We ran PET-OMat-S (machine-learned potential) on Ti2NbCN2 (I4/mmm) and found that its elastic modulus C44 is 123.6 GPa, its Poisson's ratio (Voigt–Reuss–Hill average) is 0.262, its isotropic aggregate VP is 8.809 km/s, its transverse acoustic velocity vT in polycrystalline form is 5.003 km/s and its elastic-constant Debye temperature TD is 760.8 K.
We ran GFN1-xTB (tight binding) on tetragonal In2PAs (#122) and found that its elastic modulus C44 is 25.36 GPa, its Poisson's ratio (Voigt–Reuss–Hill average) is 0.356, its HV (empirical estimate) is 2.867 GPa, its isotropic aggregate VP is 4.075 km/s, its transverse acoustic velocity vT in polycrystalline form is 1.927 km/s and its elastic-constant Debye temperature TD is 214.5 K.
Experiment gives CO2 (Pa-3) a Poisson's ratio of 0.26 (80 K), a longitudinal speed of sound of 2.9 km/s (80 K, sound velocity measurement by Yamashita and Kato) and a transverse speed of sound of 1.65 km/s (80 K, sound velocity measurement by Yamashita and Kato). Experiment gives CO2 (solid, Pa-3) a Debye temperature of 140 K (calorimetric, from low-temperature heat capacity). We ran PET-OMAD-S (machine-learned potential) on tetragonal CO2 (#122) and found that its elastic modulus C44 is 171.6 GPa, its Poisson's ratio (Voigt–Reuss–Hill average) is 0.162, its isotropic aggregate VP is 9.931 km/s, its transverse acoustic velocity vT in polycrystalline form is 6.307 km/s and its elastic-constant Debye temperature TD is 1050 K.
We ran DFT-PBE on tetragonal PdS (#131) and found that its elastic modulus C44 is 14.40 GPa, its Poisson's ratio (Voigt–Reuss–Hill average) is 0.401, its isotropic aggregate VP is 4.628 km/s, its transverse acoustic velocity vT in polycrystalline form is 1.879 km/s and its elastic-constant Debye temperature TD is 236.3 K.